{"compound": "cubic Ta", "space_group": "Im-3m", "method": "PBEsol", "mean atomic volume [Å³/atom]": 17.6, "measured": "volume = 18.01 Å³/atom (diffraction)"}
{"compound": "tetragonal Sr2HfTiO6", "space_group": "P4/m", "system": "uniaxially strained by -1.5% along [001]", "method": "SevenNet-0 (machine-learned potential)", "mean atomic volume [Å³/atom]": 13.1}
{"compound": "hexagonal WMoN2", "space_group": "P6_3/mmc", "system": "(0001) in-plane biaxial strain of -0.8%", "method": "rSCAN", "density of electronic states g(E) within roughly 0.2 eV on either side of the Fermi level [states/eV per atom]": 0.328}
{"compound": "monoclinic Sc4O3Se3", "space_group": "P2/m", "method": "SevenNet-0 (machine-learned potential)", "mean atomic volume [Å³/atom]": 19.4}
{"compound": "tetragonal MnFe5Ni6", "space_group": "P4/mmm", "system": "(001) in-plane biaxial strain of -3%", "method": "LDA", "density of electronic states g(E) within roughly 0.4 eV on either side of the Fermi level [states/eV per atom]": 1.186, "degree of spin polarisation around E_F [%]": 0.51, "largest local spin magnetic moment μ_spin [μB]": 2.222}
{"compound": "Ba2FeNbO6", "space_group": "P4/mmm", "method": "PBEsol", "remark": "not the ground state", "net magnetic moment μ [μB/atom]": 0.39}
{"compound": "cubic SiGe7", "space_group": "P-43m", "method": "PBEsol", "incompressibility [GPa]": 72}
{"compound": "rhombohedral LaGaO3", "space_group": "R-3c", "method": "r²SCAN", "formation energy [eV atom⁻¹]": -2.97}
{"compound": "akimotoite (MgSiO3)", "space_group": "R-3", "method": "PBE", "relative energy vs. the P21/c polymorph [meV/atom]": 113.2}
{"compound": "monoclinic Ga5AlP6", "space_group": "Cm", "method": "PET-OMAD-S+D3(BJ) (machine-learned potential)", "mean atomic volume [Å³/atom]": 19.6}
{"compound": "tetragonal Ba2ZrTiO6", "space_group": "P4/mmm", "system": "(001) in-plane biaxial strain of -1.5%", "method": "revTPSS", "calculated direct gap E_g,dir [eV]": 2.116}
{"compound": "Hf2Br3Cl3", "space_group": "Cm", "system": "-1% biaxial strain in the (001) plane", "method": "PBE+D3(BJ)", "density of electronic states g(E) within roughly 0.2 eV on either side of the Fermi level [states/eV per atom]": 0.658, "E_strain [meV/atom]": 1.536, "mean in-plane stress (negative in compression) [GPa]": -0.870}
{"compound": "orthorhombic TiTa", "space_group": "Cmmm", "system": "(010) biaxial strain, ε_∥ = +1%, ε_⊥ = 0", "method": "EAM (force field)", "E_strain [meV/atom]": 3.411, "mean in-plane stress (negative in compression) [GPa]": 2.967}
{"compound": "monoclinic Au3Ag2Sn", "space_group": "C2/m", "system": "(001) in-plane biaxial strain of -0.5%", "method": "r²SCAN", "maximum first-shell bond length around silver [angstrom]": 3.548, "perpendicular strain ε_⊥ along the (001) normal [%]": 0.519}
{"compound": "CuPt-ordered In2PAs", "system": "(0001) in-plane biaxial strain of -2%", "method": "GFN1-xTB (tight binding)", "mean atomic volume [Å³/atom]": 26.6}
{"compound": "hexagonal SbVSe4", "space_group": "P-6m2", "method": "PBE+D3(BJ)", "density of electronic states g(E) within roughly 0.2 eV on either side of the Fermi level [states/eV per atom]": 0.422, "degree of spin polarisation around E_F [%]": -22.37, "largest local spin magnetic moment μ_spin [μB]": 0.972}
{"compound": "rhombohedral GePb4C5", "space_group": "R3m", "method": "rev-vdW-DF2", "mean atomic volume [Å³/atom]": 16.9}
{"compound": "orthorhombic Mg3ZnO4", "space_group": "Cmmm", "system": "uniaxial strain ∥ [100]: +1.5%, transverse dimensions constant", "method": "PBE", "average nearest-neighbor distance [angstrom]": 2.126, "shortest Zn–X distance (X in the first shell) [angstrom]": 2.157, "maximum first-shell bond length around zinc [angstrom]": 2.181}
{"compound": "tetragonal Mn2FeZnC", "space_group": "P4/mmm", "method": "MACE-MPA-0 (machine-learned potential)", "formation energy [eV atom⁻¹]": -0.04}
{"compound": "trigonal Hf3TiS4Se4", "space_group": "P3m1", "method": "PET-MAD-S 1.6+D3(BJ) (machine-learned potential)", "softest optical mode frequency at q = 0 (negative if unstable) [cm^-1]": 12.91}
{"compound": "rhombohedral Mg3ZnSn2O8", "space_group": "R-3m", "system": "uniaxial strain ∥ [0001]: +1.6%, transverse dimensions constant", "method": "PBEsol", "calculated direct gap E_g,dir [eV]": 1.186}
{"compound": "B2 CoSi", "method": "MACE-MPA-0 (machine-learned potential)", "incompressibility [GPa]": 264, "measured": "CoSi (P213): bulk modulus = 207 GPa"}
{"compound": "hexagonal LaIr3GeSi", "space_group": "P-6m2", "method": "PBEsol", "cell length a [angstrom]": 5.604, "lattice constant c [angstrom]": 3.744, "density ρ [g/cm³]": 13.31, "average nearest-neighbor distance [angstrom]": 2.592}
{"compound": "tetragonal SrZrO3", "space_group": "I4/mcm", "method": "GLLB-SC", "calculated bandgap [eV]": 6.69}
{"compound": "YSc2InN4", "space_group": "R3m", "method": "LDA", "calculated bandgap [eV]": 0.64}
{"compound": "cubic La3Tl", "space_group": "Pm-3m", "method": "SevenNet-l3i5 (machine-learned potential)", "mean atomic volume [Å³/atom]": 32.9, "measured": "volume = 33.75 Å³/atom (diffraction)"}
{"compound": "hexagonal GaSc5N6", "space_group": "P-6m2", "system": "uniaxially strained by -1.5% along [0001]", "method": "r²SCAN", "cell length a [angstrom]": 3.697, "lattice constant c [angstrom]": 13.20, "density ρ [g/cm³]": 4.024, "average nearest-neighbor distance [angstrom]": 2.133, "shortest N–X distance (X in the first shell) [angstrom]": 2.128, "maximum first-shell bond length around nitrogen [angstrom]": 2.244}
{"compound": "trigonal HfSSe", "space_group": "P3m1", "method": "PET-OMAD-S+D3(BJ) (machine-learned potential)", "remark": "without LO-TO splitting", "ω_max(Γ) [cm^-1]": 309}
{"compound": "trigonal MgZnO2", "space_group": "P3m1", "system": "uniaxially strained by -2.25% along [11-20]", "method": "PBE0@PBE", "calculated bandgap [eV]": 3.80, "measured": "Mg0.5Zn0.5O (alloy): band gap = 4.5 eV (film)"}
{"compound": "tetragonal HfZrO4", "space_group": "I-4m2", "method": "AM05", "mean atomic volume [Å³/atom]": 14.1}
{"compound": "tetragonal RuCuAl2", "space_group": "P4/mmm", "system": "(100) biaxial strain, ε_∥ = -3%, ε_⊥ = 0", "method": "PBE", "average nearest-neighbor distance [angstrom]": 2.541, "shortest Al–X distance (X in the first shell) [angstrom]": 2.533, "maximum first-shell bond length around aluminum [angstrom]": 3.069}
{"compound": "In2Al5", "space_group": "C2/m", "system": "-1% biaxial strain in the (100) plane", "method": "PET-OMAD-S (machine-learned potential)", "mean atomic volume [Å³/atom]": 19.1}